{"compound": "tetragonal titanium(II) hydride", "method": "DFT (PBE)", "DOS within ~0.2 eV of EF [states/eV per atom]": 0.375, "Fermi velocity averaged over the Fermi surface [10⁵ m/s]": 2.527}
{"compound": "antifluorite Li2S", "space_group": "Fm-3m", "method": "PET-OMat-S (machine-learned potential)", "lattice thermal conductivity at room temperature, averaged over x, y and z [W m-1 K-1]": 11.45, "Tr(κL)/3 at room temperature with zero isotopic mass variance [W m-1 K-1]": 11.91}
{"compound": "magnesium aluminium oxide spinel", "method": "PET-OMat-S (machine-learned potential)", "lattice thermal conductivity at room temperature, averaged over x, y and z [W m-1 K-1]": 29.09, "Tr(κL)/3 at room temperature with zero isotopic mass variance [W m-1 K-1]": 29.47, "experiment": "thermal conductivity = 15.1 W/(m K) (spinel, ceramic)"}
{"compound": "NaNCO", "space_group": "No. 160", "system": "+2% biaxial strain in the (0001) plane", "method": "GLLB-SC", "me* [mₑ]": 0.68}
{"compound": "PtCu3", "space_group": "No. 221", "system": "+2.4% uniaxial strain along [001]", "method": "DFT (PBEsol)", "ab-plane ρ × λ [10⁻¹⁶ Ω m²]": 8.318, "ρ × λ parallel to the c axis [10⁻¹⁶ Ω m²]": 8.903, "strain energy [meV atom⁻¹]": 2.234, "uniaxial stress (tension positive) [GPa]": 2.626}
{"compound": "lithium gallium diselenide", "space_group": "No. 122", "method": "DFT-LDA", "me* [mₑ]": 0.23}
{"compound": "Hf2Au", "space_group": "No. 139", "system": "+0.8% biaxial strain in the (001) plane", "method": "PBE+rVV10L", "calculated band-gap energy [eV]": 0.00}
{"compound": "2H-SiC", "space_group": "P63mc", "system": "at 1.5 GPa", "method": "DFT (PBEsol)", "remark": "without LO-TO splitting", "highest Γ-point phonon frequency [1/cm]": 833, "experiment": "SiC (3-layer polytype, F-43m) at ambient pressure: highest zone-centre phonon = 795 cm⁻¹ (Raman)"}